Calculated properties

At the DFT-r2SCAN level, TiMoS₄ [P6̄m2, no. 187] (+1% biaxial strain in the (0001) plane) shows a near-Fermi-level density of states (DOS, window half-width ≈ 0.2 eV) of 0.311 states/eV per atom.
At the DFT-PBEsol level, Mo₁₀CuAgAl₄ [I4̄2m, no. 121] shows a near-Fermi-level density of states (DOS, window half-width ≈ 0.4 eV) of 0.628 states/eV per atom.
According to DFT-PBEsol, BiGaCl₆ [R3̄, no. 148] (on the lattice of BiAlCl6) has a single-crystal elastic constant C33 of 60.64 GPa, a single-crystal elastic constant C44 of 27.01 GPa, an isotropic Poisson ratio (VRH) of 0.260, a polycrystalline longitudinal sound velocity of 3.642 km s⁻¹, a polycrystalline transverse sound velocity of 2.073 km s⁻¹ and an elastic-constant Debye temperature TD of 237.9 K.
At the TM level, Co₂Al₃ [I4/mmm, no. 139] shows a net spin moment of 0.22 Bohr magnetons per atom.
According to PET-OMat-S (machine-learned potential), KSbTe2 [R3m] has a bulk modulus B0 of 25 GPa.
At the HSE06+D3 level, C₆H₄BBrO₂ [C2/c, no. 15] (-2.25% biaxial strain in the (001) plane) shows a largest H–ligand distance in the first coordination shell of 1.082 Å.
At the TASK level, Rb₂AgCoCl₆ [P3̄m1, no. 164] (remark: doubtful) shows an electron effective mass m* of 2.38 mₑ.
According to DFT-PBEsol, FeIn₂SnO₆ [R3, no. 146] has a net spin moment of 0.42 Bohr magnetons per atom.
According to DFT-PBEsol, HfTi₂Pt₄Sb₄ [Ama2, no. 40] (remark: doubtful: it relaxed to a cell whose proportions differ from the given one's by over 8%) has a ΔHf of -0.79 eV atom⁻¹.
According to HISS, Nb3VRh4 [I4/mmm] has a near-Fermi-level density of states (DOS, window half-width ≈ 0.2 eV) of 0.584 states/eV per atom.
According to MACE-MPA-0 (machine-learned potential), CdSiO₃ [Pnma, no. 62] has a ΔHf of -1.99 eV atom⁻¹. As measured, CdSiO3 (phase not stated) has a formation enthalpy of -271.06 kcal/mol (298 K).
According to DFT-PBEsol, SmYCo [Immm, no. 71] (+0.5% biaxial strain in the (100) plane) (remark: doubtful) has a net spin moment of 1.99 Bohr magnetons per atom.
At the PET-OMat-S (machine-learned potential) level, In₂B₃N₅ [I4̄m2, no. 119] (at 4 GPa) shows a cell volume per atom of 9.1 Å³/atom.
According to DFT-r2SCAN, bcc Sb has an a-axis lattice constant of 3.773 Å, a density of 7.529 g cm⁻³, a mean nearest-neighbour distance of 3.267 Å, a shortest Sb–neighbor distance in the first coordination shell of 3.267 Å and a largest Sb–ligand distance in the first coordination shell of 3.267 Å. Experimentally, Sb (hexagonal, R-3m) has a density of 6.684 g/cm³ (298 K).
According to HSEsol+SOC, La₂AlO₂ [I4/mmm, no. 139] (on the lattice of La2InO2) has a calculated band gap of 0.00 eV.
According to DFT-r2SCAN, TiCo₄Al₃ [I4/mmm, no. 139] has a near-Fermi-level density of states (DOS, window half-width ≈ 0.2 eV) of 0.481 states/eV per atom, a spin polarization P close to the Fermi level of 65.34 % and a maximum spin magnetic moment on a single atom of 0.534 μ_B.
At the DD-RSH-CAM level, MoS₂ [P6̄m2, no. 187] (+3% biaxial strain in the (0001) plane) shows a calculated band gap of 1.15 eV.
According to SOGGA, Li2RaGeSe4 [I-42m] (-2.4% uniaxial strain along [100]) has a cell volume per atom of 25.4 Å³/atom.
According to DFT-r2SCAN, MnIrCoAl [P4/nmm, no. 129] has a near-Fermi-level density of states (DOS, window half-width ≈ 0.4 eV) of 0.754 states/eV per atom, a spin polarization P close to the Fermi level of 17.90 %, a maximum spin magnetic moment on a single atom of 3.550 μ_B and an energy relative to the F4̄3m ordering of 37.46 meV/atom.
At the SOGGA level, ScGa₂YN₄ [Pmm2, no. 25] shows a cell volume per atom of 13.5 Å³/atom.
According to PET-OMat-S (machine-learned potential), Mg₂AgGaTe₃Se [Cm, no. 8] (Cm order with 67% unlike pairs) has a cell volume per atom of 31.3 Å³/atom.
At the DFT (LDA) level, hcp Ar [P6₃/mmc, no. 194] (at 2 GPa) shows a cell volume per atom of 25.3 Å³/atom.
At the DFT (LDA) level, C₂N₂Te [Cmce, no. 64] shows a calculated band gap of 2.62 eV.
According to RS-DDH, AlB4N5 [I-4m2] (-1.5% biaxial strain in the (100) plane) has a calculated band gap of 5.25 eV.
According to DFT-PBEsol, rutile GeO₂ has a hole effective mass (harmonic mean over directions) of 1.267 mₑ.
According to ωB97X, In₂Al₄PSb₅ [Cm, no. 8] (-2.4% biaxial strain in the (001) plane) has a calculated Eg^dir of 5.314 eV.
At the DFT-r2SCAN level, Co2PtCu [P4mm] shows a ΔHf of -0.02 eV atom⁻¹.
At the DFT-r2SCAN level, In₃Al₂N₂P₃ [R3m, no. 160] (-2% biaxial strain in the (0001) plane) shows an a-axis lattice constant of 3.714 Å, a c lattice constant of 46.98 Å, a density of 4.609 g cm⁻³, a mean nearest-neighbour distance of 2.202 Å, a shortest In–neighbor distance in the first coordination shell of 2.157 Å and a largest In–ligand distance in the first coordination shell of 2.552 Å.
According to DFT-HSE06, V₆ON₅ [I4/mmm, no. 139] (remark: doubtful: it includes the strain energy of another functional's geometry) has a ΔHf of -0.84 eV atom⁻¹.
At the DFT-r2SCAN level, ZrS [P4/nmm, no. 129] (+3% biaxial strain in the (110) plane) shows a cell volume per atom of 18.9 Å³/atom. In experiments on unstrained ZrS (P4/nmm), the volume is 19.88 Å³/atom (diffraction).
At the PET-MAD-S 1.6 (machine-learned potential) level, HfCo₆Ge₆ [P6/mmm, no. 191] (-1.6% biaxial strain in the (10-10) plane) shows a cell volume per atom of 12.5 Å³/atom.
According to r2SCAN+D3(BJ), C18H12Br4 [P-1] (at 6 GPa) has an a-axis lattice constant of 6.271 Å, a lattice parameter b of 6.821 Å, a c lattice constant of 8.509 Å, a density of 2.730 g cm⁻³, a mean nearest-neighbour distance of 1.228 Å and a shortest C–neighbor distance in the first coordination shell of 1.075 Å.